Computed values

ZrNbAs (space group I4/mmm, No. 139) ((001) biaxial strain, ε = -0.8%) was studied in HISS, where its calculated band gap equals 0.00 eV.
BaRhCl6 (space group R-3m, No. 166) was studied in PBEsol+DMFT, where its calculated band gap equals 0.00 eV.
CuAgCdSnS2Te2 (space group C2, No. 5) was studied in mBJ, where its calculated band gap equals 0.33 eV.
Within r2SCANh+SOC, ordered Ag2HgSiTe2.5Se1.5 (space group P1, No. 1) (remark: doubtful: this method may have relaxed the cell to another structure than the given one) is found to have a calculated band gap of 1.26 eV.
Within PBEsol, ordered Mo0.75W0.25O3 (space group Cm, No. 8) ((001) biaxial strain, ε = +1.2%) is found to have a calculated band gap of 1.36 eV.
Within AM05, Ti3Ir (space group Immm) is found to have a calculated band gap of 0.00 eV. In the lab, Ti3Ir (A15, Pm-3n) shows a band gap of 0 eV (a metal, no gap).
ordered In0.5Ga0.5P0.5As0.5 (space group Pmm2, No. 25) (-3.6% [001] uniaxial strain) was studied in PBEsol, where its calculated band gap equals 0.37 eV.
MoCu2 (space group I4/mmm, No. 139) (constrained to the NbCu2 lattice) was studied in HISS+SOC, where its calculated band gap equals 0.00 eV.
Within HSE06, La2O3 (space group Pbcn) is found to have a calculated band gap of 5.40 eV. Measurements on La2O3 (P-3m1) find a band gap of 6.0 eV.
CuAuZnGeSe4 (space group I-4, No. 82) was studied in HSE06, where its calculated band gap equals 0.71 eV.
Within PBEsol, ordered Li2SnSe1.5S0.5Te (space group P1, No. 1) is found to have a calculated band gap of 1.48 eV.
Pt3Sb (space group P63/mmc, No. 194) (constrained to the Rh3Sb lattice) was studied in r2SCAN, where its calculated band gap equals 0.00 eV.
In4C3 (space group R-3m, No. 166) was studied in HSE06, where its calculated band gap equals 0.00 eV.
Within WC, LiICl2 (space group P63/mmc, No. 194) is found to have a calculated band gap of 0.71 eV.
zircon (ZrSiO4) ((110) biaxial strain, ε = +4.5%) was studied in vdW-DF-C09, where its calculated band gap equals 4.24 eV. Experiment gives unstrained ZrSiO4 (I41/amd) a band gap of 7.1 eV (estimate from synchrotron-excited luminescence spectra).
Within HSE06, Al4NPAs2 (space group P-42m, No. 111) ((001) biaxial strain, ε = -1%) is found to have a calculated band gap of 0.50 eV.